compound, symmetry, system, theory, V/N [Å³/atom], measured
Cd7S3Te4, R3m, -, SevenNet-0 (machine-learned potential), 31.8, -
CoMoNbTi, Imm2, -, PET-OMat-S (machine-learned potential), 15.3, -
AlCu4Sc5, P4/mmm, +1.5% uniaxial strain along [100], hybrid DFT (HSE06), 17.9, -
Cl4KOOs, C2/m, -0.8% uniaxial strain along [010], rev-vdW-DF2, 22.0, -
BrCsI, C2/m, C2/m order with 100% unlike pairs, DFT (PBEsol), 48.4, -
Ga5AlN3As3, P3m1, -2.4% biaxial strain in the (0001) plane, DFT (r2SCAN), 15.9, -
C15 Al2U, -, +3% uniaxial strain along [001], DFT (r2SCAN), 19.4, -
Hg2P2Yb, P-3m1, -, DFT (PBEsol), 21.3, -
BaO5Ti2, C2/m, at 12 GPa, rigid-ion Morse (force field), 12.2, BaO5Ti2 (C2/m) at ambient pressure: volume 12.68 Å³/atom (diffraction)
Au2Se, Cmcm, -, DFT (r2SCAN), 23.7, -
Ge3Sc5, P63/mcm, -1.5% biaxial strain in the (0001) plane, hybrid DFT (HSE06), 19.6, -
Bi2GeTe4, I-4m2, -, DFT (PBEsol), 32.4, Bi2GeTe4 (R-3m): volume 29.61 Å³/atom (diffraction)
AuNiPtZn, P4/mmm, spins ferromagnetic, DFT (PBEsol), 14.0, -
CoGe2PdPt2, P-6m2, -, DFT (LDA), 13.6, -
C7H3F2N, P21/m, at 3 GPa, rVV10, 9.8, "C7H3F2N (P21/m) at ambient pressure: volume 11.80 Å³/atom (172 K, diffraction)"
Au4MnTe4, I-42m, -, MACE-MPA-0 (machine-learned potential), 28.6, -
Rb2GeBr2I2, I4/mmm, -, hybrid DFT (HSE06), 40.5, -
Ca3InNi8, R3m, -, DFT (r2SCAN), 14.6, -
ClGeH3, Cmc21, -1% biaxial strain in the (001) plane, PET-OMat-S+D3(BJ) (machine-learned potential), 15.6, -
Hf2MgSi2, Immm, -, DFT (PBEsol), 17.2, -
Hf2N6V3Zr, P-62m, -, MS-B86bl, 10.3, -
FeMnNbSc, F-43m, -, MACE-MPA-0 (machine-learned potential), 15.0, -
Ag2B2S3Se, P1, P1 order with 40% unlike pairs, DFT (r2SCAN), 16.8, -
MoSSe, P3m1, -, rev-vdW-DF2, 19.1, -
GeSeSn2Te2, P3m1, -3% biaxial strain in the (0001) plane, DFT (PBEsol), 27.2, -
Y2V2O7, Fd-3m, at 1.5 GPa, DFT (PBEsol), 11.1, -
NiO3Pb, Pm-3m, -, MACE-MPA-0 (machine-learned potential), 11.8, -
S6Te2W3Zr, Imm2, -1% uniaxial strain along [001], rVV10, 21.5, -
NbSe2, P63/mmc, -, rev-vdW-DF2, 21.5, NbSe2 (P-6m2): volume 21.56 Å³/atom (diffraction)
rutile-type O2Ta, -, -3.6% biaxial strain in the (110) plane, r2SCAN-L, 11.1, unstrained O2Ta (I41/a): volume 11.31 Å³/atom (diffraction)
BeCd4MgS6, Cm, -, PET-MAD-S 1.6 (machine-learned potential), 22.6, -
Ru6Al4CuNi, P3m1, -, DFT (PBEsol), 13.4, -